First-principles data

V3Ni2 (I4/mmm), -1% uniaxial strain along [001] | DFT (PBEsol) | density of electronic states g(E) within roughly 0.2 eV on either side of the Fermi level 0.936 states/eV per atom | strain energy E_s 1.225 meV per atom | stress along the uniaxial loading direction (positive for tension) -3.126 GPa
ZrHfGe2Sb2 (#99) | PET-MAD-S 1.6 (machine-learned potential) | G_VRH 74.41 GPa | E_VRH 175.2 GPa | elastic constant C11 152.7 GPa | elastic constant C12 62.20 GPa | elastic constant C13 45.29 GPa | elastic constant C33 206.8 GPa
BeZnSeTe (#160), +3% strain applied along the [1-100] axis | hybrid DFT (HSE06) | calculated minimum direct band gap 2.226 eV
CaTi2Pt2 intermetallic (#139) | DFT (PBEsol) | ΔE_f -0.78 eV atom⁻¹
La2Rh (Fm-3m) | DFT (PBEsol) | lowest optical phonon frequency at Γ (imaginary shown as negative) 85.01 cm⁻¹
Sc2SnP (Cmcm) | hybrid DFT (HSE06) | lowest optical phonon frequency at Γ (imaginary shown as negative) 68.00 cm⁻¹
W3NbC2Si2 (#156) | DFT (r2SCAN) | average volume per atom 13.1 A^3/atom
Zr2Ni2Sn intermetallic (#65), +1.5% (010) biaxial strain | r²SCAN+SOC | average volume per atom 17.9 A^3/atom [expt.: unstrained Zr2Ni2Sn (P4/mbm): volume = 17.05 Å³/atom (diffraction)]
ZrNi6Al intermetallic (#123), -3% (110) biaxial strain | DFT-LDA | density of electronic states g(E) within roughly 0.2 eV on either side of the Fermi level 0.669 states/eV per atom
WSTe (#160), +2% equibiaxial strain in (0001), other strain components zero | rev-vdW-DF2 (remark: doubtful: the gap is so narrow that the bands may be crossed or inverted) | calculated minimum direct band gap 1.261 eV
In3TiRh4 intermetallic (#123) | DFT (r2SCAN) | ΔE_f -0.64 eV atom⁻¹
rock-salt scandium monoselenide, +0.75% (110) biaxial strain | hybrid DFT (HSE06) (remark: without LO-TO splitting) | ω_max(Γ) 247 cm⁻¹
GeSi9 (#44) | DFT (r2SCAN) | average volume per atom 20.3 A^3/atom
Au3TaSe4 (P-43m) | DFT-LDA | CBM effective mass 0.17 m_0
Ba2Zn2SiGe (#187), in the Ba2Zn2SiSn lattice | LAK | density of electronic states g(E) within roughly 0.2 eV on either side of the Fermi level 0.147 states/eV per atom
titanium vanadium carbide (TiVC) (#109) | r²SCAN+SOC | average volume per atom 11.9 A^3/atom